Formula & Symmetry & Case & Method & Volume per atom [Å³/atom] & lab value \\
\hline
NiAg2 & Immm & - & PET-OMat-S (machine-learned potential) & 15.3 & - \\
MgReSbBi & #139 & pressure: 3 GPa & optB88-vdW & 23.0 & - \\
CaHfO$_{2}$Se & #38 & pressure: 10 GPa & vdW-DF-cx & 16.4 & - \\
NbZrGe$_{2}$O$_{8}$ & #115 & pressure: 6 GPa & SevenNet-l3i5 (machine-learned potential) & 10.6 & - \\
Ti & Im-3m & - & PBEsol & 16.4 & volume = 17.68 Å³/atom (298 K, diffraction) \\
strontium copper oxide Sr$_{2}$CuO$_{4}$ & #139 & +1.5% [001] uniaxial strain & PET-OMat-S (machine-learned potential) & 13.5 & - \\
barium copper selenide BaCu$_{2}$Se$_{2}$ & #139 & - & PET-OMAD-S (machine-learned potential) & 20.7 & volume = 21.52 Å³/atom (diffraction) \\
ZrGeSi4N8 & Pm & +3% uniaxial strain along [001] & PET-OMat-S+D3(BJ) (machine-learned potential) & 11.9 & - \\